DFT results

We ran LDA on MnMo₃NbTa (R3m, #160) and found that its magnetic moment is 0.15 μ_B/atom.
When rocksalt manganese monotelluride is calculated with PBE (remark: not the ground state), the magnetic moment is 2.28 μ_B/atom.
We ran r2SCAN on Al₂Ni₃ (P4/mmm, #123) and found that its magnetic moment is 0.04 μ_B/atom.
When L10 PtNi is calculated with PBEsol, the magnetic moment is 0.50 μ_B/atom. Measurements on Ni0.5Pt0.5 (alloy, Fm-3m) find a saturation moment per atom of 0.22 μB (average moment per atom).
We ran r2SCAN on NiCu₂I₆O₁₈ (P1̄, #2) and found that its magnetic moment is 0.07 μ_B/atom.
We ran LDA on Rb2MnSe2 (Ibam) (+3.6% shear strain between [010] and [100]) and found that its magnetic moment is 1.00 μ_B/atom.
When CuEu (Pm3̄m, #221) is calculated with r2SCAN, the magnetic moment is 3.66 μ_B/atom.
When NiCu2 (Fm-3m) (on the lattice of NiPt2) is calculated with r2SCAN, the magnetic moment is 0.00 μ_B/atom.
When Mg4Ir10CoNiB4 (P4/m) (-3.6% biaxial strain in the (001) plane) is calculated with LDA, the magnetic moment is 0.08 μ_B/atom.
When FeTiCa₂O₆ (P4/mmm, #123) is calculated with PBEsol, the magnetic moment is 0.33 μ_B/atom.
We ran LAK on Pt₂AgTi (P4/mmm, #123) and found that its magnetic moment is 0.25 μ_B/atom.
We ran PBEsol on a sheet of VSnSe4 (-1.6% biaxial strain in its plane) (remark: doubtful) and found that its magnetic moment is 0.00 μ_B/atom.
We ran r2SCAN on MnLa₄OS₆ (P6₃mc, #186) (remark: not the ground state) and found that its magnetic moment is 0.42 μ_B/atom.
When VMoS₃Te (P3m1, #156) is calculated with r2SCAN, the magnetic moment is 0.15 μ_B/atom.
We ran PBEsol on MoNiBa₂Se₆ (Fm3̄m, #225) and found that its magnetic moment is 0.07 μ_B/atom.
We ran PBE on CoFe₅B₆ (Amm2, #38) (+3.6% biaxial strain in the (100) plane, other dimensions held) and found that its magnetic moment is 0.67 μ_B/atom.
When FeCoZnSi (F-43m) (at 6 GPa) is calculated with r2SCAN, the magnetic moment is 1.02 μ_B/atom.
When antiperovskite SnCo₃C (Pm3̄m, #221) (-2.4% biaxial strain in the (001) plane) is calculated with PBE, the magnetic moment is 0.30 μ_B/atom.
We ran r2SCAN+rVV10 on Ru₂PbSrO₆ (Imm2, #44) and found that its magnetic moment is 0.40 μ_B/atom.
When Cs2Fe4Zn2O7 (P42/mnm) is calculated with PBE+U, the magnetic moment is 0.00 μ_B/atom.
When hexagonal gadolinium sesquioxide (-3% uniaxial strain along [11-20]) is calculated with PBE, the magnetic moment is 2.80 μ_B/atom.
When ordered MnZr₀.₅Ti₀.₅O₃ (R3, #146) is calculated with revPBE, the magnetic moment is 0.00 μ_B/atom.
We ran PBEsol on Fe2CoPd (Cmmm) and found that its magnetic moment is 1.86 μ_B/atom.
We ran PBE on Fe3Rh4In (Pmmm) and found that its magnetic moment is 1.57 μ_B/atom.
We ran PBE on Ni₂Pt₃Fe (Pmmm, #47) (+1.5% biaxial strain in the (001) plane) (remark: doubtful) and found that its magnetic moment is 0.91 μ_B/atom.
When VTi₃O₈ (Cm, #8) is calculated with PBEsol, the magnetic moment is 0.08 μ_B/atom.
We ran r2SCAN on BaLaCrO4 (Cmcm) and found that its magnetic moment is 0.00 μ_B/atom.
We ran r2SCAN on FeTl₂LiF₆ (Fm3̄m, #225) and found that its magnetic moment is 0.00 μ_B/atom.
When LiFeP2O7 (P21) (spins ferromagnetic) is calculated with HSE06, the magnetic moment is 0.45 μ_B/atom.
We ran PBE on Ni4TiGeO8 (F-43m) (+2.25% biaxial strain in the (111) plane, other dimensions held) and found that its magnetic moment is 0.57 μ_B/atom.
We ran PBE on VTi₂ZrO₈ (Cmm2, #35) and found that its magnetic moment is 0.08 μ_B/atom.
When Ni₃FeB₂ (Fmm2, #42) (+3% uniaxial strain along [010]) is calculated with AM05 (remark: not the ground state), the magnetic moment is 0.36 μ_B/atom.